PET-MAD-S 1.6 (machine-learned potential) run on VW2Ge3Si3 [Cm, monoclinic] (remark: without LO-TO splitting) finished: highest optical phonon frequency at Γ = 418 cm⁻¹
PET-OMat-S (machine-learned potential) run on PbZnS2 [P3m1, trigonal] (remark: without LO-TO splitting) finished: highest optical phonon frequency at Γ = 293 cm⁻¹
rigid-ion Morse (force field) run on BaFe2TiO6 [P4/mmm, tetragonal] (remark: without LO-TO splitting) finished: highest optical phonon frequency at Γ = 850 cm⁻¹
PBE+D3(BJ) run on SbSBr [Pnma], +2.25% biaxial strain in the (001) plane, other dimensions held (remark: without LO-TO splitting) finished: highest optical phonon frequency at Γ = 316 cm⁻¹
PET-OMat-S (machine-learned potential) run on In6AlAs5Sb2 [Cm, monoclinic] (remark: without LO-TO splitting) finished: highest optical phonon frequency at Γ = 320 cm⁻¹
DFT-PBEsol run on NbP [Fm-3m, cubic] (remark: without LO-TO splitting) finished: highest optical phonon frequency at Γ = 303 cm⁻¹ [expt.: NbP (non-centrosymmetric body-centred tetragonal (NbAs type), I41md): highest zone-centre phonon = 389.2 cm⁻¹ (single crystal, 300 K, polarized micro-Raman)]
PET-OMAD-S (machine-learned potential) run on Al2AsSb [P3m1] (remark: without LO-TO splitting) finished: highest optical phonon frequency at Γ = 344 cm⁻¹
SevenNet-l3i5 (machine-learned potential) run on Tl3BiF6 [Fm-3m, cubic] (remark: without LO-TO splitting) finished: highest optical phonon frequency at Γ = 409 cm⁻¹